Simulation summary

crystal  space group  functional  average volume per atom [Å³/atom]  observed
O6Ti2W  P2_1/c, No. 14  r2SCAN+U  10.9  -
As2Br2MgSn3  R3m, No. 160  r2SCAN+rVV10  28.1  -
BeGe2P2  F222, No. 22  r2SCAN+rVV10  18.4  -
Ti8Co2CuC8  I4/mmm  r²SCAN  10.5  -
F3Fe  C2/m, No. 12  r2SCAN+U  10.9  F3Fe (R-3c): volume 12.98 Å³/atom (diffraction)
WAsO4  P1  r2SCAN+rVV10  14.9  -
Ag2Bi2O3  I4/mmm, No. 139  r2SCAN+rVV10  18.1  -
Co2TaZn  Fm-3m, No. 225  r²SCAN  12.9  -
Ca4P2Se  R-3m, No. 166  r²SCAN  27.5  -
Mg3O2  I4/mmm  r²SCAN  11.7  -
N8Nb4Zr3  R3m, No. 160  r²SCAN  11.8  -
BN3Zn3  P3, No. 143  r²SCAN  12.1  -